Computed values

r²SCAN run on tetragonal Ru6IrAg in P4/mmm, point defect V_Ir^0, 32-atom cell finished: average outward movement of the atoms coordinating the defect site = -0.061 Å, maximum atomic displacement in the host lattice = 0.088 Å
r²SCAN+SOC run on CaTi2In2Ga2 in Imm2 finished: ΔEf = -0.4 eV/atom
vdW-DF-C09 run on trigonal Ge2SSe in P3m1, point defect Bi_Se, 1 in 9 (remark: doubtful: it includes the strain energy of another functional's geometry) finished: substitution energy = 1.5 eV
PBEsol+DMFT run on tetragonal VO2 (vanadium dioxide) in I4/m finished: largest long-lived d-shell local moment in the paramagnetic state = 0.732 μ_B, largest instantaneous d-electron local moment = 1.590 μ_B, mass enhancement factor = 2.124
rVV10 run on trigonal TaPtS2Se2 in P3m1 finished: mean density of states in a window of roughly ±0.4 eV centred on EF = 0.337 states/eV per atom
HSE run on orthorhombic RuCo3Si8 in Fmmm, point defect Si_Co^0 (site 2 of 2), 24-atom cell finished: mean density of states in a window of roughly ±0.4 eV centred on EF = 0.225 states/eV per atom
r²SCAN run on cubic NbCoGe(110) slab in F-43m, 18.0 Å film finished: average nearest-neighbor distance = 2.413 Å, slab thickness d between the centres of the outermost atoms = 16.09 Å, minimum nearest-neighbour distance = 2.329 Å
vdW-DF3-opt2 run on NbNiB2 in Pnma, (001) surface, 4.1 Å film (remark: doubtful: it includes the strain energy of another functional's geometry) finished: γ_surf = 3.2 J/m2
GGA-PBEsol run on orthorhombic BaSr3Mg4Ag4 in Amm2 finished: mean density of states in a window of roughly ±0.4 eV centred on EF = 0.637 states/eV per atom, energy of mixing ΔE_mix (reference states: BaMgAg and SrMgAg, both in space group I4/mmm) = 1.468 meV/atom
PBEsol+DMFT run on hexagonal Nb6FeAs2(10-10) slab in P-62m, 6.1 Å film finished: largest long-lived d-shell local moment in the paramagnetic state = 0.216 μ_B, largest instantaneous d-electron local moment = 1.784 μ_B, mass enhancement factor = 1.189
HSE run on magnesium aluminate spinel, point defect Bi_Mg, 1 in 8 (remark: doubtful: it includes the strain energy of another functional's geometry) finished: substitution energy = 9.5 eV
GGA-PBEsol run on trigonal ScAl5N6 in P3m1, point defect V_N^0 (site 2 of 6), 48-atom cell finished: computed largest spacing between adjacent energy levels near the Fermi level = 1.253 eV, computed electronic gap between occupied and empty levels = 0.053 eV
CAM-B3LYP run on beta-TaNO in P21/c, P substituting for N, 1 in 16 (remark: doubtful: the cell isn't fully relaxed) finished: computed largest spacing between adjacent energy levels near the Fermi level = 5.143 eV, computed electronic gap between occupied and empty levels = 5.143 eV; vs experiment: undoped TaNO (P21/c): band gap 2.5 eV
SCAN+rVV10 run on orthorhombic RbKC2 in Pnma finished: computed largest spacing between adjacent energy levels near the Fermi level = 4.079 eV, computed electronic gap between occupied and empty levels = 4.079 eV
r²SCAN+rVV10 run on orthorhombic V3SiC(110) slab in Cmcm, 5.8 Å film finished: workfunction = 3.8 eV
HSE run on orthorhombic SrPb3Ti4O12 in Amm2, point defect Sb_Pb (site 1 of 3), 1 in 6 finished: computed electronic gap between occupied and empty levels = 0.000 eV
rVV10 run on monoclinic SnGeSe2 in P21/c, two-dimensional structure, 1 layer (remark: doubtful: it relaxed to a cell whose proportions differ from the given one's by over 8%) finished: energy of cleavage = 0.5 J/m2
GGA-PBEsol run on rhombohedral In3GaP2As2 in R3m, point defect Ge_As (site 3 of 4), 1 in 12 (remark: doubtful: it relaxed to a cell whose proportions differ from the given one's by over 8%) finished: substitution energy = 1.1 eV
optB88-vdW run on WMoS4 in Cmm2, sheet, 1 layer finished: E_vac − E_CBM = 4.3 eV
GGA-PBEsol run on rhombohedral In5NP2Sb2(11-20) slab in R3m, 4.2 Å film finished: γ_surf = 0.3 J/m2
CHGNet 0.3.0 (machine-learned potential) run on Ca3Al2Si2 in Immm finished: V/N = 24 Å3/atom; vs experiment: volume 23.85 Å³/atom (diffraction)
r²SCAN+rVV10 run on cubic Li2NiIn in F-43m finished: computed bandgap energy = 0.0 eV
GGA-PBEsol run on LaGa3 in C2/m, (100) surface, 10.9 Å film finished: γ_surf = 1.0 J/m2
r²SCAN run on Heusler MnCo2Si in Fm-3m, Re substituting for Co, 1 in 16 (remark: doubtful) finished: mean density of states in a window of roughly ±0.4 eV centred on EF = 0.296 states/eV per atom, net magnetic moment of the simulation cell (spin only) = 38 μ_B, max. atomic spin moment ms = 3.243 μ_B
rVV10 run on monoclinic Ta4MoSSe9 in Cm, point defect Sb_Se (site 9 of 9), 1 in 27 finished: mean density of states in a window of roughly ±0.4 eV centred on EF = 0.681 states/eV per atom
r²SCAN+D3(BJ) run on okayamalite (Ca2B2SiO7), point defect Y_Ca, 1 in 8 finished: net magnetic moment of the simulation cell (spin only) = 1 μ_B, max. atomic spin moment ms = 0.265 μ_B
PET-MAD-S 1.6 (machine-learned potential) run on tetragonal La2AsSe(110) slab in P4/mmm, 15.2 Å film finished: γ_surf = 0.6 J/m2
MS-PBEl run on tetragonal BaZnIn3 in I4mm, point defect Hg_Zn, 1 in 5 finished: mean density of states in a window of roughly ±0.4 eV centred on EF = 0.365 states/eV per atom
LDA run on hexagonal La3ZnAl3Si2(10-10) slab in P-62m, 6.2 Å film (remark: doubtful: it includes the strain energy of another functional's geometry) finished: γ_surf = 1.2 J/m2
r²SCAN run on orthorhombic NbAu2(001) slab in Cmcm, 7.2 Å film finished: workfunction = 4.9 eV
r²SCAN run on tetragonal Mg3Si2(100) slab in P43212, 7.8 Å film finished: average nearest-neighbor distance = 2.599 Å, slab thickness d between the centres of the outermost atoms = 7.294 Å, minimum nearest-neighbour distance = 2.412 Å
PET-OMat-S (machine-learned potential) run on Ba4Zn2AgAl in Pmm2 finished: V/N = 37 Å3/atom